Computed values

ordered Sn0.2Ge0.1Si0.7 (Cm, #8), +1% biaxial strain in the (010) plane by PBEsol -> theoretical band gap 0.2 eV
ordered Cd0.5Zn0.5S0.2Te0.8 (Cm, #8), -1% biaxial strain in the (100) plane by MACE-MPA-0 (machine-learned potential) -> volume 31 Å³ per atom
CdI2-type tin diselenide, -1.2% biaxial strain in the (0001) plane by GW (G0W0@PBE) -> theoretical band gap 0.9 eV [measured: unstrained SnSe2 (1T layered hexagonal (trigonal), P-3m1): band gap = 1.0 eV (optical absorption)]
copper gallium telluride (C2/m, #12) by r2SCAN -> density 7.138 g/cm³, mean distance to the nearest neighbour 2.798 Å, lattice constant a 6.946 Å, lattice constant b 4.006 Å, lattice constant c 6.895 Å, β of the conventional cell 109.6 ° [measured: CuGaTe2 (chalcopyrite, I-42d): density = 5.95 g/cm³ (298 K)]
Al10TiW (P312, #149) by PBE (remark: doubtful) -> density of states within about 0.4 eV of the Fermi level 0.468 states/eV per atom
Mg5Pt5Sr2 (Amm2, #38) by PBEsol -> density of states within about 0.4 eV of the Fermi level 0.385 states/eV per atom
laffittite (HgAgAsS3) by PBE -> shortest distance from As to its first shell of neighbours 2.282 Å, longest distance from As to its first shell of neighbours 2.330 Å
Zn2Cd (P6/mmm, #191) by r2SCAN (remark: doubtful) -> mean Fermi velocity 13.19 10⁵ m/s
Sn3Pb2BaO9 (P4/mmm, #123), +3% biaxial strain in the (001) plane, other dimensions held by PBE -> mean distance to the nearest neighbour 2.275 Å, shortest distance from Sn to its first shell of neighbours 2.055 Å, longest distance from Sn to its first shell of neighbours 2.136 Å
Nb4SiTe4, freestanding sheet by PBE0@PBE (remark: doubtful: the step to a band edge, which was taken from another method's bands, may not hold here) -> ionization potential 5.3 eV
half-Heusler BiCoZr, -1% uniaxial strain along [001] by PBE -> theoretical smallest direct gap 1.741 eV
TiZrHfS6 (P3m1, #156) by MACE-MPA-0 (machine-learned potential) -> formation energy -1.2 eV per atom
AlGaYN3 (Imm2, #44), +2.4% biaxial strain in the (001) plane, other dimensions held by PBEsol -> energy relative to the unstrained cell 17.60 meV/atom, mean in-plane stress, positive in tension 10.46 GPa
hexagonal boron nitride, +1.5% biaxial strain in the (0001) plane by rev-vdW-DF2 -> lattice constant a 2.550 Å, lattice constant c 6.584 Å, density 2.222 g/cm³, mean distance to the nearest neighbour 1.472 Å, shortest distance from B to its first shell of neighbours 1.472 Å, longest distance from B to its first shell of neighbours 1.472 Å [measured: unstrained BN (hexagonal (h-BN), P63/mmc): a = 2.5, c = 6.6 Å; unstrained BN (hexagonal, P63/mmc): density = 2.25 g/cm³ (theoretical)]
strontium manganite (I4/mcm, #140), on the lattice of CaMnO3 by RPBE -> theoretical band gap 0.5 eV [measured: SrMnO3 (4H hexagonal perovskite, P63/mmc): band gap = 2.5 eV (film, UV-Vis transmission)]
fluorite-type platinum dialuminide, +1% biaxial strain in the (001) plane by PBE -> lowest optical phonon at the zone centre (negative if imaginary) 224.0 cm⁻¹